First-principles data

Crystal	Symmetry	Case	experiment	Method	Calculated Eg^dir [eV]
Al2SnTe	I-42d, no. 122	-	-	HSE12s	1.699
ordered MgS0.4Se0.4Te0.2	R3m, no. 160	-	-	r²SCAN	2.018
AlB3N4	P-4m2, no. 115	-	-	LDA	3.431
Ac2SeSBr2	P-4m2, no. 115	(001) plane strained biaxially by +1.5%	-	HSE12	4.434
Ga2AlP2Bi	I-4m2, no. 119	-	-	r²SCAN0	1.391
Na7SbO6	R3, no. 146	-	-	GW (G0W0@r²SCAN)	4.345
hexagonal MoTe2	-	+4.5% [1-100]/[0001] shear strain	unstrained MoTe2 (P63/mmc): smallest direct gap = 1.06 eV (spectroscopic ellipsometry)	GW (G0W0@PBEsol)	1.273
SiN2	Pa-3	+2.4% biaxial strain in the (001) plane, other dimensions held	-	r²SCAN+D3(BJ)	6.097